Computed values

Task: estimate the HSE06 hybrid DFT result for Ba₅K₂Sb₃As in Cmcm, No. 63.
Answer: calculated energy band gap 1.04 eV

Task: estimate the r2SCAN meta-GGA result for the (112̄1) facet of Si₄C₄O in P3̄m1, No. 164.
Answer: E_surf 2.81 J/m²

Task: estimate the r2SCAN meta-GGA result for Zr3TeSe2 in P-6m2.
Answer: calculated energy band gap 0.00 eV

Task: estimate the r2SCAN meta-GGA result for the (111) facet of MgSr₃BaRbSbTe₄ in P4/nmm, No. 129.
Answer: E_surf 0.37 J/m²

Q: What does r²SCAN+rVV10 give for ZnIn2Ga2As4Te in R3m?
A: The volume per atom is 25.9 Å³ per atom.

Q: What does r2SCAN meta-GGA give for ordered Ta₀.₅Nb₀.₅Co₃ in Fm3̄m, No. 225?
A: The magnetic moment per atom is 0.46 Bohr magnetons per atom.

When KFeO2 (Pbca) is measured, the formation enthalpy is -691 kJ/mol (298 K, thermochemical tables).
Q: What does r²SCAN+U give for the potassium iron oxide KFeO₂ in Pbca, No. 61?
A: The formation energy is -1.80 eV atom⁻¹.

Q: What does HSE06 hybrid DFT give for Ta2Ru4ZnSn in P4/mmm?
A: The volume per atom is 15.0 Å³ per atom.

Q: What does r2SCAN meta-GGA give for Sr3LaO4 in I4/mmm?
A: The formation energy is -2.95 eV atom⁻¹.

Task: estimate the r²SCAN's bands fitted to HSE06's (with spin-orbit coupling) result for the thallium indium gallium telluride Tl₂In₂Ga₂Te₉ in P4̄, No. 81 (temperature: 600, bands: hse06, carriers: electrons, doping: 19).
Answer: band gap used in the calculation (HSE06 with spin-orbit coupling) 1.21 eV

Task: estimate the r2SCAN meta-GGA result for the lanthanum osmium oxide La₄Os₆O₁₉ in I23, No. 197.
Answer: highest magnetic moment on any atom 0.63 Bohr magnetons, magnetisation μ_0M 0.06 T, spin polarization ratio at the Fermi energy (absolute value) 94 % and FM stabilisation energy against the most favourable competing order -29 meV per magnetic atom

Task: estimate the r2SCAN meta-GGA result for the cesium rhodium phosphide CsRh₂P₂ in I4/mmm, No. 139.
Answer: bulk modulus K 61 GPa

Task: estimate the r2SCAN meta-GGA result for alpha-B₂O₃ in P3₁21, No. 152.
Answer: electronic contribution to the dielectric constant from r2SCAN 2.69

Q: What does r2SCAN meta-GGA give for Hf2BeB3 in P6/mmm?
A: The D_calc is 10.48 g cm⁻³, the energy relative to competing phases is 2 meV atom⁻¹, the cohesive energy of the solid is 6.74 eV atom⁻¹ and the DOS at the Fermi level is 0.19 per eV per atom.

Task: estimate the r2SCAN meta-GGA result for the (100) surface of Co7ZnB4 in Amm2.
Answer: E_surf 2.38 J/m²

Measurements on MoO3 (Pnma) find a volume of 12.68 Å³/atom (diffraction).
Task: estimate the r²SCAN+rVV10 result for MoO3 in R3.
Answer: volume per atom 17.1 Å³ per atom

Q: What does r²SCAN+rVV10 give for the (211̄) facet of titanium ruthenium osmium phosphide Ti₃Ru₂OsP₃ in Cm, No. 8?
A: The E_surf is 2.27 J/m².

Task: estimate the DD-RSH-CAM with spin-orbit coupling result for Ca2PbS3 in Cmcm.
Answer: calculated DD-RSH-CAM minimum direct gap minus fundamental gap 0.00 eV

Task: estimate the PBEsol, with HSE06's band energies result for the mercury beryllium telluride HgBeTe₂ in I4̄2d, No. 122 (carriers: electrons) (remark: not converged).
Answer: electron mobility μ_n parallel to c (tetragonal, trigonal or hexagonal symmetry) 150 cm² V⁻¹ s⁻¹

Q: What does r2SCAN meta-GGA give for Sc2ZrN3 in P63/mmc?
A: The formation energy is -2.09 eV atom⁻¹.

Q: What does r2SCAN meta-GGA give for Na5Cr3O6 in R-3m?
A: The elastic shear modulus is 28 GPa and the elastic modulus is 76 GPa.

Task: estimate the HSE06 hybrid DFT result for RuSeS in P2₁3, No. 198.
Answer: calculated energy band gap 1.66 eV

Q: What does r2SCAN meta-GGA give for the scandium molybdenum carbide Sc₄Mo₅C₉ in P6̄m2, No. 187?
A: The D_calc is 6.44 g cm⁻³, the energy relative to competing phases is 13 meV atom⁻¹, the cohesive energy of the solid is 6.68 eV atom⁻¹ and the DOS at the Fermi level is 0.58 per eV per atom.

Task: estimate the r²SCAN+U result for the sodium magnesium chromium oxide Na₂MgCrO₄ in Pc, No. 7.
Answer: largest e_33 over all crystal orientations 1.03 C/m2, maximum longitudinal piezoelectric strain coefficient 24.7 pC/N, maximum shear-mode piezoelectric charge coefficient 32.8 pC/N, d_h 6.1 pC/N and largest thin-film transverse piezoelectric coefficient e31,f 1.26 C/m2